Task: estimate the PET-MAD-S 1.6 (machine-learned potential) result for Al3 B1 N6 Y2 (Cm).
Answer: formation energy -1.30 eV per atom

Q: What does PW91 give for O2 Se1 Sr1 V1 (P4/mmm) (constrained to the SrNbO$_{2}$Se lattice) (remark: doubtful)?
A: The magnetic moment is 0.20 μB per atom.

Task: estimate the HSE06@PBE result for beta-quartz GeO$_{2}$.
Answer: theoretical band gap 4.86 eV
When GeO2 (rutile, P42/mnm) is measured, the band gap is 4.6 eV (single crystal, spectroscopic ellipsometry).

Task: estimate the DFT-PBE result for Ba2 O6 Sn1 Zr1 (P4/mmm) (under 3 GPa).
Answer: theoretical smallest direct gap 3.389 eV
Experimentally, BaZr0.5Sn0.5O3 (alloy, Pm-3m) at ambient pressure has a band gap of 4.2 eV (UV-vis diffuse reflectance at room temperature).